Calculated properties

ClTeTl$_{3}$ (C2/m) by r²SCAN+rVV10 => volume per atom 34.3 Å³ per atom
BMg$_{3}$N$_{3}$ (P4/mmm), under uniaxial strain of -2.4% in the [110] direction by rSCAN => volume per atom 10.5 Å³ per atom; vs experiment: unstrained BMg3N3 (P63/mmc): volume 12.46 Å³/atom (diffraction)
As$_{3}$In$_{6}$P$_{2}$Sb (Pmm2) by GFN1-xTB (tight binding) => volume per atom 28.4 Å³ per atom
rutile GeO$_{2}$ (P4$_{2}$/mnm), under uniaxial strain of +1% in the [110] direction by r²SCAN-L => volume per atom 9.5 Å³ per atom; vs experiment: unstrained GeO2 (P42/mnm): volume 9.20 Å³/atom (diffraction)
Ta3In (Pm-3n) by HSE06 => volume per atom 18.5 Å³ per atom
Pd3Ag2AuO6 (P2/m) by rMS-RPBEl => volume per atom 14.0 Å³ per atom
F$_{4}$Si (I$\bar{4}$3m), external pressure of 6 GPa by HSE06+D3 => volume per atom 12.0 Å³ per atom; vs experiment: F4Si (I-43m) at ambient pressure: volume 15.83 Å³/atom (diffraction)
AlCd$_{2}$LiSe$_{4}$ (I$\bar{4}$) by PBEsol => volume per atom 25.2 Å³ per atom